Crystal; Space group; System; expt.; Functional; Remark; Result
delta-NNb; -; -; volume = 10.50 Å³/atom (diffraction); PET-MAD-S 1.6 (machine-learned potential); -; cell volume per atom 11 Å3/atom
B8 AlP; -; at 2 GPa, started as NiAs type; -; DFT-LDA; -; cell volume per atom 15 Å3/atom
Se₄SnV; -; freestanding sheet, -2% uniaxial strain in its plane, at right angles to a shortest lattice vector; -; GGA-PBEsol; doubtful; "spin polarization around the Fermi energy 39.53 %; maximum spin magnetic moment on a single atom 0.632 Bohr magnetons"
TiNbCo3Al3; P-4m2; -; -; PET-OMat-S (machine-learned potential); -; "stiffness matrix element C44 79.07 GPa; Poisson's ratio (Voigt–Reuss–Hill average) 0.332"
GeHf₂O₆; C2; -; -; GGA-PBE; without LO-TO splitting; ω_max(Γ) 930 cm^-1
BaMn2Sb2; I4/mmm; +2.4% uniaxial strain along [110]; -; GGA-PBEsol; not the ground state; mean strain normal to the load axis -0.869 %
B₂NP; -; freestanding sheet, -0.8% uniaxial strain along a shortest lattice vector; -; LAK; -; hole conductivity effective mass (directional harmonic mean) 0.296 m0
α-LiFeO2-type InLiO₂; -; -2% uniaxial strain along [001]; -; GGA-PBEsol; -; lowest optical phonon frequency at Γ (imaginary shown as negative) 140.1 cm^-1